At the hybrid DFT (HSE06) level, Sb$_2$O$_5$ (antimony pentoxide) (C2/c, No. 15) shows a computed least direct gap of 2.36 eV. According to DFT (r2SCAN), the (110) surface of tantalum germanide TaGe (P2$_1$3, No. 198) has a surface energy of 1.8 J/m². At the r2SCAN+rVV10 level, the Cd$_4$Te$_3$Se(120) surface (Pmn2$_1$, No. 31) shows a surface energy of 0.3 J/m². At the DFT (r2SCAN) level, Bi$_6$SbO$_{12}$ (R-3, No. 148) shows a density of 8.98 g/cm³, an energy above competing phases of 56 meV/atom, a cohesive energy of 3.93 eV/atom and a states at Fermi level of 0.49 per eV per atom. At the r2SCAN+U level, mcbirneyite (copper(II) orthovanadate) shows a density of 4.49 g/cm³ and an energy above competing phases of 7 meV/atom. Measurements on Cu3V2O8 (P-1) find a density of 4.5 g/cm³ (mcbirneyite, calculated from X-ray cell). At the hybrid DFT (HSE06) level, Cr$_3$SeI$_4$Cl$_3$ (P3m1, No. 156) shows a computed least direct gap of 1.98 eV. According to r2SCAN+rVV10, Ca$_3$SiBr$_2$ (C2/m, No. 12) has a bulk modulus of 29 GPa. According to DFT (r2SCAN), AgMg2AlSe4 (I-42m) has an electronic permittivity by r2SCAN of 5.04. At the DFT (r2SCAN) level, Ni2SnP (Pnma) shows a density of 7.65 g/cm³, an energy above competing phases of -2 meV/atom, a cohesive energy of 4.38 eV/atom and a states at Fermi level of 0.30 per eV per atom. At the DFT (PBEsol) level, the gold indium tin antimonide Au$_4$In$_3$Sn$_2$Sb (P3m1, No. 156) shows a shear modulus of 16 GPa and a Young's modulus of 45 GPa. According to DFT (r2SCAN), the Ni-Cu compound Ni$_3$Cu$_{13}$ (Im-3m, No. 229) has a bulk modulus of 175 GPa. At the r2SCAN+rVV10 level, millerite-type nickel selenide shows a volume of 16 Å³ per atom. Measurements on NiSe (P63/mmc) find a volume of 15.51 Å³/atom (diffraction).